Computed values

formula, space group, system, method, remark, result, experiment
Cu3Sn, P63/mmc, -, LDA (VWN), doubtful, "near-Fermi-level density of states (DOS, window half-width ≈ 0.2 eV) 0.288 states/eV per atom", -
WMoTe4, -, "sheet, +1% biaxial strain in its plane", DFT (PBEsol), -, "near-Fermi-level density of states (DOS, window half-width ≈ 0.2 eV) 0.187 states/eV per atom; strain energy per atom 2.561 meV per atom; mean in-plane 2D stress (positive = tensile) 1.250 N/m", -
CsKCrF6, F-43m, -, DFT (PBE), -, "near-Fermi-level density of states (DOS, window half-width ≈ 0.2 eV) 0.844 states/eV per atom; electron spin polarization in an energy window around E_F 100 %; largest atomic spin magnetic moment 2.061 μ_B", -
TaNiSi, F-43m, -, DFT (PBEsol), -, "near-Fermi-level density of states (DOS, window half-width ≈ 0.2 eV) 0.702 states/eV per atom; mean carrier speed at the Fermi energy 3.946 10⁵ m/s", -
Ce3Sn, Pm-3m, -, r2SCAN meta-GGA, -, "near-Fermi-level density of states (DOS, window half-width ≈ 0.2 eV) 1.883 states/eV per atom; mean carrier speed at the Fermi energy 2.013 10⁵ m/s; electron spin polarization in an energy window around E_F 29.37 %; largest atomic spin magnetic moment 1.032 μ_B", -
CsCl-type ScAg, -, -, r2SCAN meta-GGA, -, "near-Fermi-level density of states (DOS, window half-width ≈ 0.2 eV) 0.709 states/eV per atom; mean carrier speed at the Fermi energy 5.276 10⁵ m/s", -
L10 CoPd, -, -, SCAN, -, "near-Fermi-level density of states (DOS, window half-width ≈ 0.2 eV) 0.774 states/eV per atom; electron spin polarization in an energy window around E_F -64.91 %; largest atomic spin magnetic moment 2.106 μ_B", "CoPd (alloy, Fm-3m): ordered moment 2 μB (for Co, neutron diffuse scattering)"
HfMoCN, R3m, -, r2SCAN meta-GGA, -, "near-Fermi-level density of states (DOS, window half-width ≈ 0.2 eV) 0.373 states/eV per atom; mean carrier speed at the Fermi energy 5.390 10⁵ m/s", -
Pt3Al, Pm-3m, -0.8% biaxial strain in the (001) plane, AM05, -, "near-Fermi-level density of states (DOS, window half-width ≈ 0.2 eV) 0.678 states/eV per atom; mean carrier speed at the Fermi energy 3.854 10⁵ m/s", -
VPtNi, Imm2, -, DFT (PBEsol), -, "near-Fermi-level density of states (DOS, window half-width ≈ 0.2 eV) 0.787 states/eV per atom; mean carrier speed at the Fermi energy 3.629 10⁵ m/s", -
NbWSe4, -, "nanosheet, constrained to the NbWS4 lattice", DFT (PBE), -, "near-Fermi-level density of states (DOS, window half-width ≈ 0.2 eV) 0.648 states/eV per atom", -
ordered Ta0.5Nb0.5N, P-6m2, external pressure of 6 GPa, AM05, -, "near-Fermi-level density of states (DOS, window half-width ≈ 0.2 eV) 0.081 states/eV per atom", -
LaRh2As2, P4/nmm, under biaxial strain of -1.5% in the (001) plane, vdW-DF, -, "near-Fermi-level density of states (DOS, window half-width ≈ 0.2 eV) 0.750 states/eV per atom; strain energy per atom 2.695 meV per atom; avg. in-plane stress (+ = tension) -1.653 GPa", -
Ru3Rh, P-6m2, -, DFT (PBE), -, "near-Fermi-level density of states (DOS, window half-width ≈ 0.2 eV) 0.887 states/eV per atom; mean carrier speed at the Fermi energy 5.184 10⁵ m/s", -
omega-phase Ti, -, under biaxial strain of +1.6% in the (11-20) plane, DFT (PBE), -, "near-Fermi-level density of states (DOS, window half-width ≈ 0.2 eV) 1.023 states/eV per atom; strain energy per atom 6.156 meV per atom; avg. in-plane stress (+ = tension) 3.421 GPa", -
Sr2RuSnO6, P4/mmm, -, DFT (PBE), not the ground state, "near-Fermi-level density of states (DOS, window half-width ≈ 0.2 eV) 0.300 states/eV per atom; largest atomic spin magnetic moment 1.316 μ_B", -
VMoS2Se2, P-6m2, external pressure of 3 GPa, DFT-LDA, -, "near-Fermi-level density of states (DOS, window half-width ≈ 0.2 eV) 0.540 states/eV per atom; largest atomic spin magnetic moment 0.000 μ_B; electron spin polarization in an energy window around E_F -6.34 %", -
Ni3Fe, P-6m2, -, SCAN, -, "near-Fermi-level density of states (DOS, window half-width ≈ 0.2 eV) 0.786 states/eV per atom; mean carrier speed at the Fermi energy 3.928 10⁵ m/s; electron spin polarization in an energy window around E_F -64.79 %; largest atomic spin magnetic moment 2.852 μ_B", "Ni3Fe (Cu3Au type, Pm-3m): ordered moment 2.97 μB (for Fe, ordered, neutron diffraction)"
GaSb, Pm-3m, -, RPBE, -, "near-Fermi-level density of states (DOS, window half-width ≈ 0.2 eV) 0.584 states/eV per atom; mean carrier speed at the Fermi energy 11.51 10⁵ m/s", -
NbV, Cmmm, -, vdW-DF-cx, -, "near-Fermi-level density of states (DOS, window half-width ≈ 0.2 eV) 1.549 states/eV per atom; mean carrier speed at the Fermi energy 4.110 10⁵ m/s", -
WSnSe4, P3m1, constrained to the WSnS4 lattice, optB88-vdW, -, "near-Fermi-level density of states (DOS, window half-width ≈ 0.2 eV) 0.246 states/eV per atom", -
CoPt, Pm-3m, -, DFT (PBE), -, "near-Fermi-level density of states (DOS, window half-width ≈ 0.2 eV) 1.615 states/eV per atom; electron spin polarization in an energy window around E_F -83.43 %; largest atomic spin magnetic moment 1.933 μ_B", "CoPt (P4/mmm): ordered moment 1.7 μB (for Co, on a powder)"
Pt3IrAl4, R3, uniaxial strain ∥ [0001]: -1%, r2SCAN+rVV10, -, "near-Fermi-level density of states (DOS, window half-width ≈ 0.2 eV) 0.419 states/eV per atom; strain energy per atom 0.935 meV per atom; uniaxial stress (+ tensile, − compressive) -2.092 GPa", -
Ti2CGe MAX phase, P63/mmc, -, DFT-LDA, doubtful, "near-Fermi-level density of states (DOS, window half-width ≈ 0.2 eV) 0.415 states/eV per atom", -